In experiments on AsTa (non-centrosymmetric body-centred tetragonal, I41md) at ambient pressure, the highest zone-centre phonon is 260.9 cm⁻¹ (single crystal, 300 K, polarized Raman scattering). GGA-PBEsol gives AsTa [I41md] (under 4 GPa) (remark: without LO-TO splitting) a highest optical phonon frequency at Γ of 268 1/cm.
HSE06 hybrid DFT predicts that AlPt3Zn2 [Cmmm] (remark: without LO-TO splitting) has a highest optical phonon frequency at Γ of 350 1/cm.
PET-OMat-S (machine-learned potential) gives SeTa3 [Pm-3n] (remark: without LO-TO splitting) a highest optical phonon frequency at Γ of 240 1/cm.
r2SCAN meta-GGA predicts that F6GaY [Fm-3m] (-2% equibiaxial strain in (001)) (remark: without LO-TO splitting) has a highest optical phonon frequency at Γ of 700 1/cm.